First-principles data

Compound & Symmetry & Case & Theory & Result & observed \\
\hline
Er6YS8 & Fm-3m & - & DFT (r2SCAN) & plasma energy in r2SCAN 4.64 eV; resistivity at 300 K of a square wire 8 nm wide in r2SCAN 39.0 μΩ cm; phonon-limited resistivity at 77 K by Ziman's formula 5.21 μΩ cm; Drude lifetime of the electrons at 300 K in r2SCAN 7.9 fs; rise of the phonon-limited resistivity with temperature at 300 K in r2SCAN 0.358 % per K; ratio of the highest to the lowest resistivity by direction in r2SCAN 1.00 & - \\
orthorhombic Ge1 Hf1 Te3(101) & #62 & - & DFT (r2SCAN) & surface energy 0.07 J/m2 & - \\
cyclododecasulfur (S) & - & - & HSE06+D3 & volume 24.9 Å³/atom & volume 26.05 Å³/atom (diffraction) \\
Zr5Ge2Sb2 & P21/c & no spin & r2SCAN+rVV10 & density 7.37 g/cm³; cohesive energy 5.77 eV/atom; states at Fermi level 0.366 per eV per atom & - \\
Cd3BeO4 & Pmn21 & - & DFT (r2SCAN) & bulk modulus 129 GPa & - \\
orthorhombic Ba1 O3 & #41 & - & r2SCAN+rVV10 & shear modulus 19 GPa; Young's modulus 52 GPa & - \\
hexagonal Cs2 I4 O11(101̄0) & #173 & - & DFT (r2SCAN) & surface energy 0.28 J/m2 & - \\
langasite-type Ba₃Fe₃SbSi₂O₁₄ & - & - & DFT (r2SCAN) & formation energy -2.52 eV/atom & - \\
tetragonal Se4 Sn1 Zn2 & #121 & - & Boltzmann equation in r2SCAN+rVV10 & share of the lattice thermal conductivity that is tunnelling between modes at 300 K by the Boltzmann equation in r2SCAN 1.20 %; ratio of the best direction's lattice thermal conductivity to the worst's at 300 K by the Boltzmann equation in r2SCAN 1.46; lattice thermal conductivity in its worst direction at 300 K by the Boltzmann equation in r2SCAN 4.90 W/(m K); mean width of the phonons, as a share of their frequency, at 300 K by the Boltzmann equation in r2SCAN 0.89 %; mean lattice thermal conductivity in r2SCAN with dispersion forces at 300 K 5.65 W/(m K) & - \\
monoclinic Bi2 Br1 S4 Sc1 & #11 & - & r2SCAN+rVV10 & formation energy -1.04 eV/atom & - \\
hexagonal Cu1 Sb3 Ti5 & #193 & - & the Boltzmann equation for a metal (r2SCAN, scaled by Ziman's formula, with PBEsol's spin-orbit correction) & phonon-limited resistivity at 77 K by Ziman's formula in r2SCAN, with any correction for spin-orbit coupling 7.05 μΩ cm & - \\
orthorhombic Rh1 Zr1 & #62 & - & DFT (r2SCAN) & shear modulus 50 GPa; Young's modulus 137 GPa & - \\